First-principles data

Within DFT-r2SCAN, tetragonal NaBiZr2O6 (space group P4mm) is found to have a volume of 14.4 Å³ per atom. Within r2SCAN+rVV10, PtOTe (space group P3m1) is found to have a volume of 16.5 Å³ per atom. Within DFT-PBEsol, orthorhombic ordered In0.25Ga0.5Al0.25Sb (space group Pmm2) (-0.8% (001) biaxial strain) is found to have a volume of 29.9 Å³ per atom. Al4P3As (space group Amm2) was studied in DFT (LDA), where its volume equals 20.7 Å³ per atom. Within DFT-r2SCAN, monoclinic NbHf3O8 (space group P2/m) (under uniaxial strain of +1% in the [010] direction) is found to have a volume of 12.3 Å³ per atom. orthorhombic Ti3VSi2Ge2 (space group Pmmm) was studied in PET-OMAD-S (machine-learned potential), where its volume equals 14.5 Å³ per atom. zinc-blende InP (space group F-43m) (-1.5% (001) biaxial strain) was studied in GFN1-xTB (tight binding), where its volume equals 26.3 Å³ per atom. In experiments on unstrained InP (F-43m), the volume is 25.03 Å³/atom (diffraction). Within DFT-PBE, orthorhombic TiP2S6 (space group Fdd2) is found to have a volume of 28.0 Å³ per atom. Measurements on it find a volume of 24.13 Å³/atom (diffraction). Within DFT-PBEsol, A15 Nb3Pt (space group Pm-3n) (+2% (001) biaxial strain) is found to have a volume of 17.3 Å³ per atom. In experiments on unstrained Nb3Pt (Pm-3n), the volume is 17.16 Å³/atom (diffraction). Within PW91, orthorhombic TiWSi4 (space group F222) is found to have a volume of 14.0 Å³ per atom. rhombohedral InGaO3 (space group R3c) (-0.8% (0001) biaxial strain) was studied in DFT-PBEsol, where its volume equals 10.9 Å³ per atom. Experimentally, unstrained InGaO3 (P63/mmc) has a volume of 11.42 Å³/atom (diffraction). Within DFT-PBEsol, cubic PbTiO3 is found to have a volume of 12.0 Å³ per atom. Experimentally, PbTiO3 (P4mm) has a volume of 12.63 Å³/atom (diffraction).